Computed values

When Au substituting for Zn in YZnGa (P63mc) (1 in 8) is calculated with r2SCAN+SOC, the DOS within ~0.4 eV of EF is 0.256 states/eV per atom.
We ran r2SCAN on NbPdSi (Pnma) and found that its DOS within ~0.4 eV of EF is 0.528 states/eV per atom.
When Y2RuIn3 (P63/mmc) is calculated with PBEsol, the E_form is -0.43 eV per atom.
When AgAuIn2Sn2 (P-4m2) is calculated with LAK, the theoretical bandgap energy is 0.00 eV.
We ran MACE-MPA-0 (machine-learned potential) on Au_{Pt} in skutterudite ThPt4Ge12 (on 1 of 8 sublattice sites) and found that its substitution energy E_sub is 1.39 eV.
We ran optB86b-vdW on a neutral Ru-on-Bi antisite in Zr6RuBi2 (P31m) (27-atom cell) and found that its DOS within ~0.4 eV of EF is 1.014 states/eV per atom.
We ran SG4 on BaAu2GaAl(100) surface (I-4m2) (6.7-Å-thick slab) (remark: doubtful: it includes the strain energy of another functional's geometry) and found that its γ_surf is 0.88 J m⁻².
We ran r2SCAN on NbGeAs(100) surface (P4/nmm) (5.3-Å-thick slab) and found that its mean nearest-neighbour distance is 2.634 angstrom, its film thickness (nucleus to nucleus) is 3.795 angstrom and its shortest interatomic distance d_min is 2.614 angstrom.
When In4Sn (P4/nbm) is calculated with PET-OMAD-S (machine-learned potential), the volume is 27.1 Å³/atom.
We ran PET-OMAD-S (machine-learned potential) on Ba3Mg3CuAu2 (P-62m) and found that its volume is 28.0 Å³/atom.
When an atomically thin sheet of ZnPS3 (R-3) (4 ML) is calculated with HSE06+D3, the theoretical bandgap energy is 3.32 eV. When bulk ZnPS3 (C2/m) is measured, the band gap is 3.4 eV.
We ran SG4 on Ge substituting for Al in InAlO2 (R-3m) (1 in 7) and found that its substitution energy E_sub is 3.64 eV.
When Hf_{Ca} (9-fold site) in Ca3Ni2Ga3 (P21/m) (on 1 of 12 sublattice sites) is calculated with PET-OMat-S (machine-learned potential), the substitution energy E_sub is 0.27 eV.
We ran LDA on a (101) film of Sr2BiF2 (about 8 Å thick (on the ordered crystal's own axes)) and found that its DOS within ~0.2 eV of EF is 0.268 states/eV per atom.
We ran Stillinger-Weber (force field) on Cd4ZnS4Se (R3m) (remark: without LO-TO splitting) and found that its highest optical phonon frequency at Γ is 423 cm^-1.
When Al_{Sb}^× in Al4P2AsSb (Amm2) (32-atom supercell) is calculated with HLE17, the M_tot per cell is 0.011 Bohr magnetons and the largest atomic spin magnetic moment is 0.000 Bohr magnetons.